Calculated properties

Task: estimate the revTPSS result for Al1 Ga2 N1 P2 (space group I-4m2, tetragonal).
Answer: directional harmonic mean hole mass ⟨1/m_h*⟩⁻¹ 0.272 m0

Task: estimate the PBEsol result for Hg1 Mg3 Se4 (space group P-43m, cubic).
Answer: directional harmonic mean hole mass ⟨1/m_h*⟩⁻¹ 0.351 m0, Voigt–Reuss–Hill shear modulus 14.66 GPa, Young's modulus (Voigt–Reuss–Hill average) 39.97 GPa, C11 59.49 GPa and C12 43.00 GPa

Q: What does LDA give for rock-salt magnesium selenide (space group Fm-3m, cubic)?
A: The directional harmonic mean hole mass ⟨1/m_h*⟩⁻¹ is 0.341 m0, the Voigt–Reuss–Hill shear modulus is 47.34 GPa, the Young's modulus (Voigt–Reuss–Hill average) is 115.7 GPa, the C11 is 136.4 GPa and the C12 is 35.96 GPa.

Task: estimate the PBEsol+D3(BJ) result for Al2 As1 Ga1 P2 (space group P3m1, trigonal) (under biaxial strain of +3% in the (0001) plane).
Answer: directional harmonic mean hole mass ⟨1/m_h*⟩⁻¹ 0.255 m0, E_strained − E_unstrained 20.52 meV/atom and ⟨σ_∥⟩ (tension positive) 5.056 GPa

Q: What does r2SCAN give for Cs3 H4 Rb1 (space group Pm-3m, cubic)?
A: The directional harmonic mean hole mass ⟨1/m_h*⟩⁻¹ is 0.693 m0, the largest normal-mode wavenumber at the simulation cell's Brillouin-zone center is 524.3 cm⁻¹ and the energy of mixing ΔE_mix (reference states: CsH and RbH, both in space group Fm-3m) is 8.99 meV/atom.

Q: What does PBE give for ScGaN2 (space group P3m1)?
A: The directional harmonic mean hole mass ⟨1/m_h*⟩⁻¹ is 2.369 m0.

Task: estimate the vdW-DF2 result for alpha-rhombohedral boron (under biaxial strain of -1% in the (0001) plane).
Answer: directional harmonic mean hole mass ⟨1/m_h*⟩⁻¹ 0.291 m0
In the lab, unstrained B (β-rhombohedral, R-3m) shows a hole mass of 1.8 m_e.

Q: What does WC give for zinc-blende ZnS (space group F-43m) (+3% biaxial strain in the (001) plane)?
A: The directional harmonic mean hole mass ⟨1/m_h*⟩⁻¹ is 0.359 m0.
In the lab, unstrained ZnS (zincblende, F-43m) shows a hole mass of 0.59 m_e (300 K).

Task: estimate the PBE+D3(BJ) result for Mg1 O2 Zn1 (space group P4/mmm, tetragonal) (shear strain of +1.5% between the [001] and [100] directions) (remark: doubtful).
Answer: directional harmonic mean hole mass ⟨1/m_h*⟩⁻¹ 0.756 m0

Q: What does LDA give for rock-salt calcium sulphide (space group Fm-3m, cubic)?
A: The directional harmonic mean hole mass ⟨1/m_h*⟩⁻¹ is 0.450 m0.

Task: estimate the LDA result for Cl1 F3 Sr2 (space group Pn-3m, cubic) (remark: doubtful).
Answer: directional harmonic mean hole mass ⟨1/m_h*⟩⁻¹ 1.337 m0

Task: estimate the PW91 result for Al1 In1 Sb2 (space group P3m1, trigonal).
Answer: directional harmonic mean hole mass ⟨1/m_h*⟩⁻¹ 0.086 m0

Task: estimate the WC result for 3C-silicon carbide (+1.6% strain applied along the [110] axis).
Answer: directional harmonic mean hole mass ⟨1/m_h*⟩⁻¹ 0.487 m0
Experiment gives unstrained SiC (3C, F-43m) a hole mass of 0.45 m_e.

Task: estimate the PBEsol result for S1 Te2 Zn3 (space group I-4m2, tetragonal).
Answer: directional harmonic mean hole mass ⟨1/m_h*⟩⁻¹ 0.210 m0, Voigt–Reuss–Hill shear modulus 26.37 GPa, Young's modulus (Voigt–Reuss–Hill average) 68.63 GPa, C11 100.8 GPa and C12 27.58 GPa

Task: estimate the PBEsol result for InAl2P2As (space group I-4m2).
Answer: directional harmonic mean hole mass ⟨1/m_h*⟩⁻¹ 0.245 m0, Voigt–Reuss–Hill shear modulus 38.80 GPa, Young's modulus (Voigt–Reuss–Hill average) 99.31 GPa, C11 135.7 GPa and C12 33.17 GPa

Task: estimate the GFN1-xTB (tight binding) result for cubic BAs (space group F-43m) (+2.4% biaxial strain in the (111) plane).
Answer: directional harmonic mean hole mass ⟨1/m_h*⟩⁻¹ 0.222 m0, E_strained − E_unstrained 17.56 meV/atom and ⟨σ_∥⟩ (tension positive) 8.525 GPa

Task: estimate the r2SCAN result for In1 N3 Sc1 Y1 (space group I4mm, tetragonal).
Answer: directional harmonic mean hole mass ⟨1/m_h*⟩⁻¹ 0.407 m0

Task: estimate the r2SCAN result for cadmium telluride (under biaxial strain of -1.2% in the (001) plane).
Answer: directional harmonic mean hole mass ⟨1/m_h*⟩⁻¹ 0.207 m0, E_strained − E_unstrained 1.334 meV/atom and ⟨σ_∥⟩ (tension positive) -0.502 GPa
Experimentally, unstrained CdTe (zincblende, F-43m) has a hole mass of 0.66 m_e (77 K).

Q: What does PBEsol give for rutile SnO2 (space group P42/mnm) (+1.5% biaxial strain in the (001) plane)?
A: The directional harmonic mean hole mass ⟨1/m_h*⟩⁻¹ is 1.430 m0, the Voigt–Reuss–Hill shear modulus is 86.19 GPa, the Young's modulus (Voigt–Reuss–Hill average) is 221.4 GPa, the C11 is 207.4 GPa and the C12 is 134.3 GPa.
Experimentally, unstrained SnO2 (P42/mnm) has a shear modulus of 98 GPa (polycrystal, ultrasonic), a Young's modulus of 263 GPa (298 K) and a C12 of 177.2 GPa (single crystal). Experimentally, unstrained SnO2 (cassiterite (rutile structure), P42/mnm) has a C11 of 261.7 GPa (298 K).

Task: estimate the PBEsol result for half-Heusler TiCoSb (space group F-43m) (+2.4% biaxial strain in the (001) plane, other dimensions held).
Answer: directional harmonic mean hole mass ⟨1/m_h*⟩⁻¹ 0.750 m0, E_strained − E_unstrained 20.11 meV/atom and ⟨σ_∥⟩ (tension positive) 7.994 GPa
Experiment gives unstrained TiCoSb (half-Heusler C1b, F-43m) a hole mass of 1.9 m_e (single crystal, heavy holes, ARPES).

Task: estimate the PBEsol result for zinc-blende cadmium sulphide (under biaxial strain of +1.2% in the (001) plane).
Answer: directional harmonic mean hole mass ⟨1/m_h*⟩⁻¹ 0.270 m0 and ⟨σ_∥⟩ (tension positive) 0.554 GPa
As measured, unstrained CdS (P63mc) has a hole mass of 0.8 m_e (300 K).

Q: What does PBEsol give for ScAlN2 (space group R3m) (+1.6% uniaxial strain along [1-100], other dimensions held) (remark: doubtful)?
A: The directional harmonic mean hole mass ⟨1/m_h*⟩⁻¹ is 2.130 m0.

Q: What does PBE give for Hg1 Mg1 Se2 (space group P3m1, trigonal)?
A: The directional harmonic mean hole mass ⟨1/m_h*⟩⁻¹ is 0.127 m0.

Task: estimate the LDA result for Ge1 N1 Na1 O1 (space group R3m, rhombohedral) (remark: doubtful: the gap is so narrow that the bands may be inverted).
Answer: directional harmonic mean hole mass ⟨1/m_h*⟩⁻¹ 1.198 m0